Formula; Space group; System; Functional; Remark; Magnetic moment per atom [μB per atom]; expt.
Co2Fe3; C2/m; -1.2% biaxial strain in the (001) plane; optB88-vdW; -; 2.2; -
Mn2 Pb3 Se2 Te3; #160; -; r²SCAN+rVV10; not the ground state; 1.0; -
Cu2CoSnS4; I-42m; -; MGGAC; not the ground state; 0.4; -
ilmenite NiTiO₃; #148; -; DFT (LDA); not the ground state; 0.4; saturation moment per atom = 0.446 μB (in a saturating field, 1.5 K, pulsed-field magnetisation)